Simulation summary

Within DFT-PBEsol, ordered In0.25Ga0.75Sb [No. 38] is found to have a volume of 30.1 A^3/atom.
Within PET-MAD-S 1.6 (machine-learned potential), IrPtSi2 [No. 11] (+1% biaxial strain in the (010) plane) is found to have a volume of 14.9 A^3/atom.
Within MACE-MPA-0 (machine-learned potential), LaCr2BO6 [No. 155] (remark: not the ground state) is found to have a volume of 11.1 A^3/atom.
Within DFT-PBEsol, LiAlNb2O6 [No. 25] is found to have a volume of 11.4 A^3/atom.
Ti4TaN5 [Immm] was studied in SevenNet-0 (machine-learned potential), where its volume equals 9.9 A^3/atom.
Within SevenNet-l3i5 (machine-learned potential), GeSi3 [Pmn21] (+3% biaxial strain in the (010) plane) is found to have a volume of 22.0 A^3/atom.
ordered Ga0.5Al0.5N [No. 156] was studied in DFT-PBE, where its volume equals 11.2 A^3/atom.
Within PET-OMat-S+D3(BJ) (machine-learned potential), AlN is found to have a volume of 10.4 A^3/atom. Experimentally, it has a volume of 10.43 Å³/atom (diffraction).
Mn2SiWO7 [Cm] was studied in PET-OMat-S (machine-learned potential), where its volume equals 13.4 A^3/atom.
Pt2Ni2SiGe3 [Pm] (-0.5% uniaxial strain along [001]) was studied in DFT-PBEsol, where its volume equals 14.3 A^3/atom.
Within PET-OMAD-S (machine-learned potential), Ni2InSb [Pmn21] (+1.5% uniaxial strain along [010]) is found to have a volume of 16.1 A^3/atom.
Within DFT-PBEsol, ordered In0.5Sc0.5N [No. 115] is found to have a volume of 14.8 A^3/atom.
Ti2VSnSe8 [No. 164] (-1.2% biaxial strain in the (0001) plane) was studied in PBE+D3(BJ), where its volume equals 21.2 A^3/atom.
InGaZnO4 [No. 160] (+2% biaxial strain in the (0001) plane) was studied in PET-MAD-S 1.6 (machine-learned potential), where its volume equals 11.9 A^3/atom.
Within MACE-MPA-0 (machine-learned potential), Sr3HfTi2O9 [No. 123] is found to have a volume of 12.9 A^3/atom.
Within DFT-r2SCAN, Pb3SSe2 [No. 71] is found to have a volume of 28.3 A^3/atom.
Hf2V3Ru [No. 194] was studied in DFT-PBE, where its volume equals 16.3 A^3/atom.
cuprite Cu2O (+3% biaxial strain in the (111) plane) was studied in PET-MAD-S 1.6 (machine-learned potential), where its volume equals 12.8 A^3/atom. Experimentally, unstrained Cu2O (Pn-3m) has a volume of 12.97 Å³/atom (diffraction).
SnSiTe [No. 129] (+1.6% biaxial strain in the (001) plane) was studied in rVV10, where its volume equals 27.1 A^3/atom.
Within PET-MAD-S 1.6 (machine-learned potential), InAlO3 [No. 155] (+1% biaxial strain in the (10-10) plane) is found to have a volume of 10.7 A^3/atom.
Within PBE+U, Mg2Cr2Nb2O9 [No. 5] is found to have a volume of 11.6 A^3/atom.
Within DFT-PBE, Pd5AuSn2 [No. 38] is found to have a volume of 17.0 A^3/atom.
Within DFT-r2SCAN, NbZrV2Si4 [No. 25] (at 8 GPa) is found to have a volume of 14.4 A^3/atom.
Within DFT-PBEsol, Sr3Fe2O5 [No. 71] is found to have a volume of 13.4 A^3/atom.
Within DFT-PBEsol, In5AlN6 [No. 157] is found to have a volume of 14.5 A^3/atom.
Cs3BrI2 [No. 139] (-2.25% biaxial strain in the (001) plane) was studied in SevenNet-l3i5 (machine-learned potential), where its volume equals 55.2 A^3/atom.
Within DFT-PBEsol, ordered Sn0.2Si0.8C [No. 8] (+0.5% uniaxial strain along [010]) is found to have a volume of 11.3 A^3/atom.
BaSr2Hf3O9 [No. 123] was studied in AM05, where its volume equals 14.0 A^3/atom.
zinc-blende Si0.5Ge0.5 [No. 216] was studied in AM05, where its volume equals 21.5 A^3/atom.
Ca2Fe21B6 [No. 225] was studied in DFT-PBE, where its volume equals 10.9 A^3/atom.
Within PBE+D3, In2GaN2As [No. 156] (-2% uniaxial strain along [0001]) is found to have a volume of 18.0 A^3/atom.
Within DFT-PBEsol, ScIn2N3 [No. 36] (-0.5% uniaxial strain along [001]) is found to have a volume of 15.2 A^3/atom.